Simulation summary

## YUO4 (I4_1/amd)
LDA+U results
magnetic moment per atom: 0.17 Bohr magnetons per atom

## C7H5Bi (Pc)
PET-OMAD-S+D3(BJ) (machine-learned potential) results
volume: 11.1 A^3/atom

## C3H9ClSi (P2_1/m)
rVV10 results
electron effective mass m*: 0.53 m₀

## Ag3BiSe4 (I-42m), +2.4% biaxial strain in the (001) plane
r²SCAN results
lattice strain perpendicular to the (001) planes: -4.053 %

## PtBiSe (Pmn2_1)
r²SCAN results
longest Pt bond length in the first coordination shell: 2.746 Å

## Zr2Mo2CrC5 (R3m), -2% uniaxial strain along [0001]
r²SCAN results
spin polarization P close to the Fermi level: -1.20 %
largest single-site spin moment (m_max): 2.162 μB
total energy per atom referenced to zero strain: 5.622 meV per atom
uniaxial stress (tension positive): -8.225 GPa

## NaNbS2 (P-6m2), -3% biaxial strain in the (0001) plane, other dimensions held
r2SCAN+D3(BJ) results
electron effective mass m*: 0.49 m₀

## LiFe2B2 (I4/mmm)
SevenNet-l3i5 (machine-learned potential) results
formation energy per atom: -0.14 eV/atom

## RbAgSiF6 (P312)
r²SCAN results
volume: 17.1 A^3/atom

## Sr2SbTaO6 (Fm-3m), at 6 GPa
LDA results
calculated band gap: 1.10 eV

## Ru3Pt5 (Cmmm)
LDA results
electronic DOS in a window of about ±0.2 eV centered on the Fermi energy: 1.366 states/eV per atom

## SrPdSn3 (I4mm)
r²SCAN results
electronic DOS in a window of about ±0.2 eV centered on the Fermi energy: 0.326 states/eV per atom
shear modulus (VRH average): 18.36 GPa
Hill-averaged Young's modulus: 50.26 GPa
elastic tensor component C11: 77.99 GPa
elastic tensor component C12: 58.14 GPa
elastic tensor component C13: 53.22 GPa

## Al5As4P (I-4)
PET-OMAD-S (machine-learned potential) results
remark: without LO-TO splitting
ω_max(Γ): 402 1/cm

## KNaSr2Cl6 (R3)
LAK results
calculated band gap: 5.84 eV

## AuGeSb (P2_13)
r²SCAN results
formation energy per atom: 0.00 eV/atom

## Mg2TiSiN4 (Pmn2_1)
GGA-PBEsol results
volume: 11.5 A^3/atom

## K2N2F (C2/m)
PET-MAD-S 1.6 (machine-learned potential) results
remark: without LO-TO splitting
ω_max(Γ): 1948 1/cm

## CO2 (P4_2/mnm), at 1 GPa
LDA results
volume: 11.4 A^3/atom
experiment: CO2 (Pa-3) at ambient pressure: volume 14.82 Å³/atom (150 K, diffraction)

## YRh2B2C (I4/mmm), at 10 GPa
HSE results
lowest optical-branch frequency at the BZ center (negative for an imaginary mode): 118.8 1/cm

## RuIrNi3Al5 (P-1), P-1 order with 67% unlike pairs
r²SCAN results
electronic DOS in a window of about ±0.4 eV centered on the Fermi energy: 0.518 states/eV per atom
energy relative to the ordered Cm structure: 1.234 meV per atom

## monoclinic ScOF (P2_1/c)
optB86b-vdW results
calculated band gap: 4.49 eV

## GaBN2 (P-4m2), +2% uniaxial strain along [110], other dimensions held
GGA-PBEsol results
remark: doubtful: the result may have an error that comes from the set-up or the analysis
harmonic average of the effective mass of holes over crystal directions: 0.550 m₀

## AgF2H (R-3m)
GW (G0W0@PBE) results
calculated minimum vertical band gap: 4.551 eV

## MgHg2ZnTe4 (P3m1)
TPSS results
remark: doubtful: it includes the strain energy of another functional's geometry
formation energy per atom: -0.37 eV/atom